Calculated properties

Formula  Symmetry  Case  observed  Theory  Remark  Result
TiPdSi2  Pmc21  (010) surface, 14.3 Å film  -  WC  -  N(E) within ~0.2 eV of EF 0.580 states/eV per atom
MnP-type iridium monosilicide  -  -  -  DFT (LDA)  -  N(E) within ~0.2 eV of EF 0.372 states/eV per atom
titanium monoselenide (TiSe)  Pnma, No. 62  (001) facet, t_film = 15.7 Å  -  DFT-PBE  -  N(E) within ~0.2 eV of EF 0.924 states/eV per atom
(100)-oriented ε-Cu3Sn surface  Pmmn, No. 59  t_film = 8.5 Å  -  DFT-PBE  -  N(E) within ~0.2 eV of EF 0.315 states/eV per atom
(110)-oriented WGeSi surface  I4mm, No. 107  t_film = 11.6 Å  -  revPBE  -  N(E) within ~0.2 eV of EF 0.609 states/eV per atom
calcium acetylide (CaC2)  Cmcm, No. 63  (001) facet, t_film = 11.9 Å  -  DFT-PBEsol  -  N(E) within ~0.2 eV of EF 0.241 states/eV per atom
(010)-oriented intermetallic Nb2WMo surface  Cmmm, No. 65  t_film = 6.8 Å  -  DFT-r2SCAN  -  N(E) within ~0.2 eV of EF 0.997 states/eV per atom
6R-tantalum(IV) sulfide  R3m, No. 160  freestanding sheet, 3-layer slab  -  optB88-vdW  -  N(E) within ~0.2 eV of EF 0.546 states/eV per atom
(100)-oriented intermetallic TaTiRu2 surface  Pmma, No. 51  t_film = 6.6 Å  -  DFT-PBEsol  -  N(E) within ~0.2 eV of EF 0.785 states/eV per atom
ThCr2Si2-type BaRh2As2  I4/mmm  -  -  DFT-r2SCAN  -  N(E) within ~0.2 eV of EF 0.664 states/eV per atom
intermetallic ThCd2  -  (11-20)-oriented film, ca. 8 Å thick, outermost thorium exchanged for lanthanum  -  LDA (VWN)  doubtful  N(E) within ~0.2 eV of EF 0.953 states/eV per atom
intermetallic Mn3Sn  P63/mmc, No. 194  -  ordered moment = 3 μB (hexagonal, AB-stacked breathing kagome, for Mn, neutron diffraction)  DFT-PBE  -  N(E) within ~0.2 eV of EF 0.862 states/eV per atom; spin polarization ratio near the Fermi energy -1.47 %; largest on-site spin moment 1.746 μB
Co4Cu  Immm  -  -  DFT-r2SCAN  -  N(E) within ~0.2 eV of EF 0.645 states/eV per atom; spin polarization ratio near the Fermi energy -59.04 %; largest on-site spin moment 1.828 μB
hexagonal palladium silicide  -  -  -  DFT-PBE  -  N(E) within ~0.2 eV of EF 0.237 states/eV per atom
platinum ditelluride (PtTe2)  P-3m1, No. 164  (10-10) facet, t_film = 7.0 Å  -  DFT-PBEsol  -  N(E) within ~0.2 eV of EF 0.189 states/eV per atom
(100)-oriented intermetallic La2Bi surface  I4/mmm, No. 139  t_film = 4.6 Å  -  AM05  -  N(E) within ~0.2 eV of EF 2.054 states/eV per atom
pyrite-type NiS2  Pa-3  (001) surface, 8.3 Å film  -  DFT-PBEsol  -  N(E) within ~0.2 eV of EF 0.606 states/eV per atom
(111)-oriented intermetallic Al3Co surface  Pm-3m, No. 221  t_film = 8.6 Å  -  DFT-PBE  -  N(E) within ~0.2 eV of EF 0.545 states/eV per atom
ZrTiSi2 (zirconium titanium silicide)  P21/m, No. 11  (010) facet, t_film = 3.7 Å  -  DFT-PBEsol  -  N(E) within ~0.2 eV of EF 0.729 states/eV per atom
CdO  -  (110) film, about 8 Å thick, with Hg for the outermost Cd  -  DFT-PBEsol  doubtful  N(E) within ~0.2 eV of EF 0.300 states/eV per atom
MoP  P63/mmc  (10-10) surface, 5.5 Å film  -  DFT-PBE  -  N(E) within ~0.2 eV of EF 0.688 states/eV per atom
HfTiSi2 (hafnium titanium silicide)  Pmc21, No. 26  (010) facet, t_film = 5.1 Å  -  DFT (LDA)  -  N(E) within ~0.2 eV of EF 1.134 states/eV per atom
TiNbSi4 (titanium niobium silicide)  F222, No. 22  (110) facet, t_film = 6.2 Å  -  DFT-PBE  -  N(E) within ~0.2 eV of EF 0.608 states/eV per atom
intermetallic In2CuIrSn2  R-3m, No. 166  -  -  DFT-PBE  -  N(E) within ~0.2 eV of EF 0.462 states/eV per atom
(100)-oriented intermetallic TiFe3Co2 surface  Cmmm, No. 65  t_film = 8.0 Å  -  DFT-PBEsol  doubtful  N(E) within ~0.2 eV of EF 0.917 states/eV per atom; spin polarization ratio near the Fermi energy -45.38 %; largest on-site spin moment 2.694 μB
Y2PtZn  P4/mmm  (110) surface, 7.5 Å film  -  DFT-PBE  -  N(E) within ~0.2 eV of EF 0.763 states/eV per atom
Zr  -  (11-20) film, about 8 Å thick, with Sc for the outermost Zr  -  WC  -  N(E) within ~0.2 eV of EF 1.291 states/eV per atom
intermetallic RuNiCu3  I4mm, No. 107  -  -  DFT (LDA)  -  N(E) within ~0.2 eV of EF 1.012 states/eV per atom
NbWSi4 (niobium tungsten silicide)  C2/m, No. 12  (100) facet, t_film = 4.0 Å  -  DFT-PBE  -  N(E) within ~0.2 eV of EF 0.854 states/eV per atom
D022-TiGa3  -  -  -  DFT-PBE  -  N(E) within ~0.2 eV of EF 0.374 states/eV per atom; mean Fermi velocity ⟨vF⟩ 5.408 10⁵ m/s
Fe2PtPd  Pmmm  (110) surface, 8.7 Å film  -  DFT-PBE  -  N(E) within ~0.2 eV of EF 0.850 states/eV per atom; spin polarization ratio near the Fermi energy -57.87 %; largest on-site spin moment 3.206 μB
Ta2NbGe6 (tantalum niobium germanide)  C222, No. 21  (001) facet, t_film = 20.4 Å  -  DFT-r2SCAN  -  N(E) within ~0.2 eV of EF 0.534 states/eV per atom